DFT results

According to r2SCAN+U, with HSE06's ε∞, NiGeO3 (space group R-3) has a total (electronic + ionic) dielectric constant of 10.
At the r2SCAN level, La3P2Te (space group C2/m) shows a mass per unit volume of 5.62 g/cc, an E_hull (compound itself excluded from the hull) of 22 meV/atom, a crystal binding energy relative to isolated atoms of 5.35 eV atom⁻¹ and an electronic density of states at the Fermi level N(EF) of 0.35 per eV per atom.
At the r2SCAN level, the (33-1) surface plane of Zn3TeSe2 (space group Cc) shows a surface energy per unit area of 0.4 J/m^2.
At the harmonic phonons in HSE06 (with PBEsol+U's Born charges) level, Ca2GeVO6 (space group P2_1/c) (element: Ge) shows a HSE06 rms displacement of Ge along one axis at 0 K of 0.0327 Å and a HSE06 rms displacement of Ge along one axis at 298 K of 0.054 Å.
According to phonons at Γ and the response to a field (r2SCAN+rVV10), gamma-In2Se3 (space group P61) has a static dielectric constant εs (AMSET input) of 12.7 and an effective polar optical phonon energy of 23 meV.
According to strained cells' stresses (r2SCAN), AgZnGaS3 (space group Cm) has a longitudinal elastic constant supplied to AMSET of 106 GPa.
According to PBEsol, B2 ScZn (space group Pm-3m) has an E_f of -0.4 eV atom⁻¹. As measured, it has a formation enthalpy of -83 kJ/mol (298 K, high-temperature direct synthesis calorimetry).
According to r2SCAN+U, BiNi2BP2O10 (space group P2_1/m) (remark: without scattering by spins) has a κL along a at room temperature (BTE, r2SCAN+U) of 3.53 W/mK, a r2SCAN+U phonon thermal conductivity in the b direction at room temperature from the Boltzmann transport equation of 2.38 W/mK, a lattice thermal conductivity along the c axis at room temperature (BTE, r2SCAN+U) of 3.43 W/mK, a largest principal value of the r2SCAN+U BTE lattice thermal conductivity tensor at room temperature of 3.65 W/mK and an average κL at room temperature without isotope scattering (r2SCAN+U, phonon BTE) of 3.15 W/mK.